Pb₂HfSnO₆ (I4mm)
functional: r2SCAN
calculated band gap: 2.89 eV

InGa2N2Sb (Imm2)
functional: PBE
calculated band gap: 0.00 eV

NaN3 (C2/m), at 1.5 GPa
functional: PBEsol+D3(BJ)
calculated band gap: 4.06 eV

SnSSe (Cc), uniaxial [010] strain of +1.6%, laterally clamped
functional: PBE
calculated band gap: 1.62 eV
experimental value: SnSSe (alloy, P-3m1): band gap = 1.59 eV (nanostructure, diffuse reflectance)

tetragonal PdO
functional: PBE
calculated band gap: 0.00 eV
experimental value: band gap = 1.0 eV

NbReB (Fmmm)
functional: PBEsol
calculated band gap: 0.00 eV

theta-Al₂O₃, biaxial ε_∥ = +0.8%, (001) plane
functional: PBEsol
calculated band gap: 4.42 eV
experimental value: unstrained Al2O3 (θ, C2/m): band gap = 7.4 eV

Nb₂N (P3̄1m), at the lattice parameters of V₂N
functional: PBEsol
calculated band gap: 0.00 eV
experimental value: unstrained Nb2N (hexagonal, P63/mmc): band gap = 0 eV (a metal, no gap)